First-principles data

HISS run on Sc2YAl2N5 in R3m, +1.5% biaxial strain in the (0001) plane finished: V/N = 10.9 Å³ per atom
optPBE-vdW run on Li3Nb2VCo3Al3 in Imm2 finished: V/N = 12.9 Å³ per atom
TM run on Hf3Mg2 in R-3m finished: V/N = 21.0 Å³ per atom
r2SCAN run on K4SiGeP4 in I222 finished: V/N = 27.8 Å³ per atom
r2SCAN run on La4O in Pm-3m finished: V/N = 28.1 Å³ per atom
PBEsol run on Bi3SbNb4O16 in P1 (remark: doubtful: the cell isn't fully relaxed) finished: V/N = 13.5 Å³ per atom
rVV10 run on ZrTaSnSe6 in P3m1 finished: V/N = 25.3 Å³ per atom
PBEsol run on La2CuSi in Pmm2 finished: V/N = 22.8 Å³ per atom
LDA run on BaLuO6Br in P312, pressure: 6 GPa finished: V/N = 14.1 Å³ per atom
r2SCAN+D3(BJ)-ATM+SOC run on Hf3Nb5Ru4 in I4/mmm, +1% uniaxial strain along [001] finished: V/N = 17.2 Å³ per atom
HSE06 run on Al4Se3STe2 in C2 finished: V/N = 25.9 Å³ per atom
LDA run on Ru2IrAg in Pmmm finished: V/N = 14.0 Å³ per atom
r2SCAN run on Cs3NaMoWO8 in P3m1, -0.5% biaxial strain in the (0001) plane finished: V/N = 20.4 Å³ per atom
PBEsol+D3 run on fluorite CdF2 in Fm-3m, uniaxial strain ε = -2.25% along [111] finished: V/N = 12.9 Å³ per atom [observed: unstrained CdF2 (Fm-3m): volume 13.03 Å³/atom (diffraction)]
HSE06 run on Li10N3Br in P-6m2, -1% biaxial strain in the (0001) plane finished: V/N = 12.5 Å³ per atom
HSE06 run on Cd2ZnSeTeS in Cc finished: V/N = 27.5 Å³ per atom
LDA run on BaSrPb2Sb2O in Imm2 finished: V/N = 28.6 Å³ per atom
SevenNet-0 (machine-learned potential) run on Sc2RuNi in P4/mmm finished: V/N = 16.4 Å³ per atom
HSE06 run on Be2SnZn2S5 in Imm2 finished: V/N = 19.2 Å³ per atom
PBEsol run on BaTeSe2 in P4mm, (001) in-plane biaxial strain of +2% finished: V/N = 31.3 Å³ per atom
r2SCAN run on RbLi2F3 in I4/mmm finished: V/N = 12.0 Å³ per atom
PBEsol run on Cd2Hg3STe4 in Cm, uniaxial strain ε = -2.4% along [010] finished: V/N = 32.0 Å³ per atom
PBEsol run on WCoCu in Imm2 finished: V/N = 12.2 Å³ per atom
HISS run on Zn2Sn2Bi2PAs in P1 finished: V/N = 28.3 Å³ per atom
PBEsol run on Cd2Mg5O7 in R3m finished: V/N = 13.1 Å³ per atom
PBEsol run on YZr2N3 in I4/mmm, (001) in-plane biaxial strain of -1% finished: V/N = 12.3 Å³ per atom
PBEsol run on MgAg2Zn3 in P6/mmm finished: V/N = 16.8 Å³ per atom
HSE06 run on NbGeP in P4/nmm finished: V/N = 15.8 Å³ per atom
OFR2 run on Zr4CSb2P in P-3m1 finished: V/N = 19.3 Å³ per atom
r2SCAN+SOC run on AgSn2 in Fm-3m, (111) in-plane biaxial strain of +1.6% finished: V/N = 25.4 Å³ per atom
WC run on Al2NP in Pmc21 finished: V/N = 14.8 Å³ per atom
rVV10 run on SnSH2 in Cm finished: V/N = 21.5 Å³ per atom